First-principles data

| crystal | space group | system | functional | remark | result | experiment |
|---|---|---|---|---|---|---|
| CaY2CrO6 | R-3 | at 8 GPa | DFT-PBEsol | - | magnetization M 0.2 μB/atom | - |
| Ta₃NbN₄O₄ | Cm, No. 8 | - | DFT-PBEsol | - | V/N 13 Å³ per atom | - |
| Ga6AlAs6Sb | Cm | +1.6% biaxial strain in the (001) plane, other dimensions held | DFT-PBEsol | doubtful | ΔE vs. the undeformed cell 5.720 meV atom⁻¹ | - |
| PtNiS₂ | Pmmm, No. 47 | - | SevenNet-l3i5 (machine-learned potential) | - | V/N 17 Å³ per atom | - |
| AlB₃As₄ | Imm2, No. 44 | - | r2SCAN+D3(BJ) | - | density ρ 3.697 g/cm^3; mean NN distance 2.002 Å; length of lattice vector a 3.502 Å; unit cell dimension b 14.79 Å; c-axis lattice parameter 6.228 Å; mean distance between the As site and its first-shell neighbors 2.005 Å | - |
| MgHg₃Ge₂Se₈ | C2, No. 5 | biaxially strained by +0.8% in the (001) plane | DFT-PBE | - | calculated minimum direct band gap 0.534 eV | - |
| Fe₅Co₂PdNi₂ | P4/mmm, No. 123 | P = 6 GPa | DFT-PBE | - | V/N 12 Å³ per atom | - |
| GeBiSbS₄ | R3m, No. 160 | - | rev-vdW-DF2 | - | heat of formation -0.4 eV/atom | - |
| Sr₂TiNbO₆ | P4/mmm, No. 123 | [110] axis strained uniaxially by +1.6% | DFT-r2SCAN | - | V/N 13 Å³ per atom | - |
| wurtzite InN | - | - | DFT-PBEsol | - | V/N 15 Å³ per atom | volume = 15.39 Å³/atom (diffraction) |
| ordered W₀.₅Mo₀.₅Te₂ | - | isolated sheet | DFT-PBE | without LO-TO splitting | ω_max(Γ) 276 cm-1 | - |
| L11 PtPd | R-3m | -3% biaxial strain in the (0001) plane, other dimensions held | MS2 | - | calculated Eg 0.0 eV | - |